When RuCo2Ni2Si10 (I4mm) (-2.25% biaxial strain in the (001) plane) is calculated with DFT (PBEsol), the mean atomic volume is 12.9 Å^3/atom.
When Ni₆PSn₂ (P6̄2m, #189) is calculated with MACE-MPA-0 (machine-learned potential), the bulk modulus B_0 is 139 GPa.
When MoWP₂As₂ (Cm, #8) (under uniaxial strain of +1% in the [001] direction) is calculated with DFT (PBEsol), the mean atomic volume is 15.7 Å^3/atom.
When CdHgSSe (R3m) (+2.4% uniaxial strain along [0001]) is calculated with HSEsol, the theoretical electronic band gap is 0.62 eV.
We ran DFT (PBEsol) on ZnMg₄O₅ (R3̄m, #166) and found that its electron band mass is 0.36 m_0.
We ran LAK on MoVTiN₃ (P3m1, #156) (at p = 2 GPa) and found that its N(E) within ~0.2 eV of E_F is 0.467 states/eV per atom.
We ran MS2 on a two-dimensional structure of WSeTe (under an in-plane biaxial strain of +1%) (remark: doubtful) and found that its electron affinity is 3.40 eV.
We ran DFT (PBEsol) on Pt₆HfSi₆ (P6/mmm, #191) and found that its ΔE_f is -0.44 eV atom⁻¹.
We ran PBE+D3(BJ) on Ga₂SeS (P6̄m2, #187) ((0001) biaxial strain, ε = -1.5%) and found that its softest optical mode frequency at q = 0 (negative if unstable) is 22.72 cm^-1.
We ran DFT (PBEsol) on VTiCN (R3m) and found that its N(E) within ~0.2 eV of E_F is 0.409 states/eV per atom and its average band velocity magnitude at E_F is 4.399 10⁵ m/s.
As measured, unstrained SnS2 (CdI2 type (C6), P-3m1) has a smallest direct gap of 2.88 eV (direct transition, optical absorption). When berndtite (SnS₂) (P3̄m1, #164) ((0001) biaxial strain, ε = -0.8%) is calculated with GW (G₀W₀@PBE), the theoretical lowest direct band-gap energy E_dir is 2.765 eV.
Measurements on AuSn (P63/mmc) find a volume of 22.35 Å³/atom (diffraction). When δ-AuSn (P63/mmc) is calculated with PET-OMat-S (machine-learned potential), the mean atomic volume is 23.9 Å^3/atom.
When γ-FeTiH₂ (Cmmm, #65) is calculated with DFT (PBE), the largest H–ligand distance in the first coordination shell is 1.985 Å.
We ran DFT (r2SCAN) on LuGe2 (Cmmm) (+2% biaxial strain in the (100) plane) and found that its mean atomic volume is 20.6 Å^3/atom.
When MgMnCl₂Br₂ (C2/m, #12) is calculated with rVV10 (remark: without LO-TO splitting), the highest optical phonon frequency at Γ is 290 cm^-1.
As measured, NbN (Fm-3m) has a band gap of 0 eV (a metal, no gap). When δ-NbN is calculated with AM05, the theoretical electronic band gap is 0.00 eV.